RbAgO2 (space group Cmcm), (100) surface, 7.0 Å film / HSE06 / calculated band gap 2.14 eV
ZnCa3 (100) (space group Pnma), 11.8 Å thick / N12 / calculated band gap 0.00 eV
ZnCoRhMn (110) (space group F-43m), 8.2 Å thick / GAM / calculated band gap 0.00 eV
SrBaSi4 (space group P2/m) / HSE06 / calculated band gap 0.00 eV
SnCd2S2Se (11-20) (space group P3m1), 7.9 Å thick / HSE06 / calculated band gap 1.33 eV
fluorite CaF2 (311), 4.9 Å thick / HSE06 / calculated band gap 6.95 eV [experiment: bulk CaF2 (Fm-3m): band gap = 12.0 eV]
Pt3NiGe2 (space group Pmc21) / PBEsol / calculated band gap 0.00 eV
Sn6AuNi (space group C2/m) / HSEsol / calculated band gap 0.00 eV
Ga6In2Se7S (space group Cm) / HISS / calculated band gap 2.12 eV
PdAu2Cu2Zn2, (001) film, about 12 Å thick (on the ordered crystal's own axes) / SG4 / calculated band gap 0.00 eV
SnTaSe2 (11-20) (space group P63/mmc), 5.1 Å thick / HSE06 / calculated band gap 0.00 eV
BiSbSe2Te (space group P21/m), 2D sheet, 2 layers thick / HISS+SOC / calculated band gap 0.72 eV [experiment: bulk BiSbSe2Te (tetradymite solid solution, R-3m): band gap = 0.3 eV (77 K, scanning tunneling spectroscopy)]
Li2O (100) (space group P42/mnm), 10.7 Å thick / PBEsol / calculated band gap 2.15 eV [experiment: bulk Li2O (Fm-3m): band gap = 8.0 eV (single crystal)]
Zn4CdSeTe4 (space group Imm2) / BEEF-vdW / calculated band gap 0.98 eV
LaLi3As2 (10-10) (space group P-3m1), 18.7 Å thick / HSE06 / calculated band gap 0.76 eV
Pb3MgZnSn3S8 (space group Cm) / HSE06 / calculated band gap 1.08 eV